DFT results

MACE-MPA-0 (machine-learned potential) run on Bi3O4Br (P4/mmm) finished: bulk modulus = 72 GPa
vdW-DF run on CuGaCl4 (I-4) (remark: doubtful: it relaxed to a cell whose proportions differ from the given one's by over 8%) finished: GH = 6.62 GPa, Young's modulus (Voigt–Reuss–Hill average) = 17.01 GPa, C11 = 17.56 GPa, C12 = 7.94 GPa, C13 = 12.02 GPa
GGA-PBEsol run on Cs4MoWO4S4 (C2) finished: static dielectric constant ε0 = 6
GGA-PBEsol run on K2PbF2Cl2 (I4/mmm) finished: Debye temperature from elastic constants = 198.0 K
r²SCAN run on La2TaNb3Ru6 (I4mm) finished: V/N = 18 Å³/atom
HSE06+D3(BJ) run on Ca2CdIBr5 (Cm) finished: V/N = 31 Å³/atom
GGA-PBEsol run on FeNi2Cu (P4/mmm) finished: net magnetization = 0.8 μB per atom
EAM (force field) run on TiPdAl (P63/mmc), +2% biaxial strain in the (0001) plane, other dimensions held finished: strain energy per atom = 9.390 meV per atom, mean biaxial stress (tension positive) = 4.353 GPa
rSCAN run on dilithium peroxide (P-62m), +1% uniaxial strain along [1-100] finished: calculated VBM–CBM gap = 2.5 eV; vs observed: unstrained LiO (P63/mmc): optical gap 3.0 eV (powder, 295 K, UV/Vis diffuse reflectance)
HSE run on rubidium dichloroiodate (R-3m) finished: calculated Eg (direct) = 3.699 eV, direction-averaged hole mass mh (harmonic mean) = 1.437 m_e
GAM run on Heusler TiNi2In finished: V/N = 15 Å³/atom
HSE run on Mn3Co4Sn (I4/mmm) finished: calculated VBM–CBM gap = 0.0 eV
MACE-MPA-0 (machine-learned potential) run on GdScCu2O2Te2 (P4mm) finished: V/N = 18 Å³/atom
GGA-PBEsol run on CaYCuSe3 (Cmcm) (remark: doubtful) finished: ⟨ε∞⟩ = 8.454, static refractive index n(0) averaged over directions = 2.908
PBEsol+DMFT run on RhAgTe4 (P2/m) finished: maximum PM-phase persistent d-shell moment = 0.047 μ_B, largest instantaneous d-electron local moment = 1.149 μ_B, quasiparticle mass enhancement = 1.018
PET-MAD-S 1.6 (machine-learned potential) run on TiNbMoCu (F-43m), -1% biaxial strain in the (001) plane finished: strain energy per atom = 1.049 meV per atom, mean biaxial stress (tension positive) = -1.167 GPa
r2SCAN+rVV10 run on La2Ir2Zn (Immm) finished: V/N = 22 Å³/atom
GGA-PBEsol run on Cs2KIrH6 (Fm-3m) finished: bulk modulus = 25 GPa
HSE run on Au2CuSbSe4 (I-42m), at 1.5 GPa finished: DOS within ~0.2 eV of EF = 0.046 states/eV per atom
TPSS run on In2AlGaSe6 (P1) (remark: doubtful: it includes the strain energy of another functional's geometry) finished: ΔEf = -0.6 eV atom⁻¹
HISS run on MoZnInF6 (P312) finished: calculated VBM–CBM gap = 4.5 eV
HSE12 run on InGa2SbAs2 (Cm) finished: calculated Eg (direct) = 0.847 eV
PET-OMat-S (machine-learned potential) run on silver tetraiodocadmate (I-42m) finished: V/N = 40 Å³/atom
WC run on gold, -0.75% uniaxial strain along [111] (remark: doubtful: the k-mesh, or the interpolation on it, may be too coarse) finished: strain energy per atom = -0.130 meV per atom, stress along the uniaxial loading direction (positive for tension) = -0.321 GPa